DFT results

Calculations on BaMo2O4 in Imma with SCAN+rVV10 (remark: doubtful) yield a CBM effective mass of 1.10 m_0. Calculations on hexagonal Mo2WSe6 in P-6m2, hexagonal ((0001) plane strained biaxially by -1.5%) with GFN1-xTB (tight binding) (remark: doubtful: it relaxed to a cell whose proportions differ from the given one's by over 8%) yield a CBM effective mass of 0.84 m_0. With GGA-PBEsol, we obtain for BaSr2ZnTe4 in P2/m a CBM effective mass of 0.10 m_0. Calculations on wurtzite ZnTe ((11-20) plane strained biaxially by +1.5%) with GGA-PBEsol yield a CBM effective mass of 0.08 m_0. In the lab, unstrained ZnTe (F-43m) shows an electron mass of 0.13 m_e. With r2SCAN+D3(BJ), we obtain for C10H12P2O8S2 in P-1 (remark: doubtful) a CBM effective mass of 2.73 m_0. With r2SCAN+D3(BJ), we obtain for monoclinic S in P21/c, monoclinic (+2% equibiaxial strain in (010), other strain components zero) (remark: doubtful) a CBM effective mass of 1.62 m_0. Calculations on tetragonal ZrBaN2 in P4/nmm, tetragonal (+3% strain applied along the [001] axis) with r2SCAN+rVV10 yield a CBM effective mass of 0.33 m_0. With MS2, we obtain for Lu6TeO12 in R-3 a CBM effective mass of 0.58 m_0. With HSE, we obtain for orthorhombic WBi2O6 in Aea2, orthorhombic ((100) plane strained biaxially by +1%) a CBM effective mass of 1.19 m_0. Calculations on trigonal Hg3Cd5S8 in P3m1, trigonal ((11-20) plane strained biaxially by +1.6%) with GLLB-SC yield a CBM effective mass of 0.11 m_0. Calculations on C2I4O2Pt2 in C2/c (-2.25% biaxial strain in the (001) plane, other dimensions held) with optB88-vdW yield a CBM effective mass of 1.61 m_0. Calculations on monoclinic GaAlAg4B2S8 in C2, monoclinic with mBJ yield a CBM effective mass of 0.31 m_0. With HSE, we obtain for rhombohedral InLaS2 in R-3m, rhombohedral a CBM effective mass of 1.15 m_0. Calculations on monoclinic HfO2 (strained +1.5% in shear between [010] and [001]) with GGA-PBEsol yield a CBM effective mass of 1.26 m_0. Calculations on tetragonal AlO in P41212, tetragonal with r²SCAN yield a CBM effective mass of 1.12 m_0. Calculations on monoclinic C7H13ClN2O5 in P21/c, monoclinic with rVV10 yield a CBM effective mass of 3.55 m_0. Calculations on bcc Ar in Im-3m, cubic with r2SCAN+D3(BJ) yield a CBM effective mass of 0.57 m_0. When Ar (solid, Fm-3m) is measured, the electron mass is 0.5 m_e (from Wannier series of Xe impurity, impurity exciton spectra). With mTASK, we obtain for Cs4BeAsP in R3m a CBM effective mass of 1.14 m_0. With HSE06+D3, we obtain for orthorhombic C2Br3N in Cmc21, orthorhombic (at p = 3 GPa) a CBM effective mass of 1.09 m_0. With TPSS, we obtain for monoclinic SiAsS3 in C2/m, monoclinic a CBM effective mass of 0.69 m_0. Calculations on Al6Te2Se3S in P3m1 with HSEsol yield a CBM effective mass of 0.44 m_0. With OFR2, we obtain for orthorhombic CaSe2 in Pna21, orthorhombic a CBM effective mass of 0.49 m_0. With mBJ, we obtain for tetragonal In2Al3AuSe8 in P-4, tetragonal a CBM effective mass of 0.25 m_0. Calculations on CdI2-type NiO2 (strained +1.12% in shear between [11-20] and [1-100]) with rev-vdW-DF2 (remark: doubtful) yield a CBM effective mass of 0.75 m_0. With DFT-LDA, we obtain for monoclinic CI3F3Si in C2/m, monoclinic a CBM effective mass of 1.19 m_0. Calculations on Cd8SeTe7 in Pmm2 with HISS yield a CBM effective mass of 0.12 m_0. With HSE, we obtain for monoclinic Na2GeBr3Cl2I in Cm, monoclinic a CBM effective mass of 0.53 m_0. With rVV10, we obtain for monoclinic C12H8AgN5O3 in C2, monoclinic a CBM effective mass of 2.65 m_0. Calculations on CsAs4N3O6 in P6/mmm (+3.6% shear strain between [1-100] and [11-20]) with HSE yield a CBM effective mass of 0.44 m_0. Calculations on sphalerite-type CdSe with GGA-PBEsol yield a CBM effective mass of 0.05 m_0. When CdSe (F-43m) is measured, the electron mass is 0.119 m_e (film, doped, 10.5 nm, 4.2 K, cyclotron resonance). With r2SCAN+rVV10, we obtain for monoclinic Ga2Te5 in C2/c, monoclinic a CBM effective mass of 0.31 m_0. Calculations on C18H10Cl2O2S2 in P-1 with rVV10 (remark: doubtful) yield a CBM effective mass of 5.05 m_0.